Simulation summary

titanium tungsten nitride (TiWN2) [P3m1] by GGA-PBE → E_form -0.73 eV per atom
Ba2RuTaO6 [Fm-3m] by GGA-PBEsol (remark: doubtful: it includes the strain energy of another functional's geometry) → E_form -2.53 eV per atom
Na4PNBr2 [P3m1] by PET-MAD-S 1.6 (machine-learned potential) → E_form -1.02 eV per atom
FePt [Pm-3m] by GGA-PBEsol (remark: not the ground state) → E_form -0.01 eV per atom; vs expt.: FePt (P4/mmm): formation enthalpy -46 kJ/mol, or -0.2384 eV/atom (high-temperature direct synthesis calorimetry)
cesium sodium copper sulfide (CsNa2CuS2) [P4mm] by GGA-PBEsol → E_form -0.53 eV per atom
intermetallic Ti3Nb2Al3 [P63/mcm] by PET-OMAD-S (machine-learned potential) → E_form -0.20 eV per atom
intermetallic FeCo2Pd [P4/mmm] by PET-OMat-S (machine-learned potential) → E_form 0.02 eV per atom
NbZrBaKO6 [F-43m] by GGA-PBEsol → E_form -3.05 eV per atom
Zn3K2P2Br2 [Ima2] by GGA-PBE → E_form -0.74 eV per atom
barium zirconium lead oxide (Ba2ZrPbO6) [P4/mmm] by PW91 (remark: doubtful: it includes the strain energy of another functional's geometry) → E_form -2.67 eV per atom
Co3NiSi4 [R3] by GGA-PBE → E_form -0.57 eV per atom
Mn2CuCdSb2 [R3m] by GGA-PBEsol → E_form 0.32 eV per atom
indium gallium aluminum phosphide (In2Ga2AlP5) [C2], C2 ordering by MS2 (remark: doubtful: it includes the strain energy of another functional's geometry) → E_form -0.39 eV per atom
YScO3 [P3m1] by GGA-PBEsol → E_form -3.58 eV per atom
gallium aluminum nitride (Ga5AlN6) [Cm] by r²SCAN (remark: doubtful: it includes the strain energy of another functional's geometry) → E_form -0.78 eV per atom
cadmium mercury sulfide (Cd4HgS5) [R3m] by PET-OMat-S (machine-learned potential) → E_form -0.54 eV per atom